DFT results

At the PW91 level, rock-salt AgBr (Fm-3m) shows a computed lowest direct band-gap energy E$_{dir}$ of 2.429 eV. In experiments on AgBr (phase not stated), the smallest direct gap is 4.44 eV (4.2 K, exciton peak plus binding energy, optical absorption).
At the GGA-PBE level, cubic BaZrO3 (Pm-3m) (at 3 GPa) shows a computed lowest direct band-gap energy E$_{dir}$ of 3.422 eV. When BaZrO3 (cubic perovskite, Pm-3m) at ambient pressure is measured, the smallest direct gap is 4.86 eV (UV-visible transmittance).
According to HSE06@PBE, In$_{2}$O$_{3}$ (R-3, No. 148) (sheared by +1.8% between the [0001] and [11-20] axes) has a computed lowest direct band-gap energy E$_{dir}$ of 2.648 eV. In experiments on unstrained In2O3 (Ia-3), the band gap is 2.93 eV (single crystal, photoelectron spectroscopy).
At the GW (G0W0 from LDA) level, GaAl$_{2}$As$_{3}$ (P3m1, No. 156) shows a computed lowest direct band-gap energy E$_{dir}$ of 1.633 eV.
According to rSCAN, HfSn$_{2}$S$_{6}$ (C2/m, No. 12) (P = 6 GPa) has a computed lowest direct band-gap energy E$_{dir}$ of 0.952 eV.
According to r2SCAN0, Li$_{2}$PdO$_{2}$ (Immm, No. 71) has a computed lowest direct band-gap energy E$_{dir}$ of 4.774 eV.
According to PW91, BaLa$_{3}$Sb$_{3}$S (P-6m2, No. 187) has a computed lowest direct band-gap energy E$_{dir}$ of 1.113 eV.
At the GW (G0W0 from PBE) level, LuNbP$_{2}$I$_{2}$ (Pm, No. 6) (remark: doubtful) shows a computed lowest direct band-gap energy E$_{dir}$ of 1.741 eV.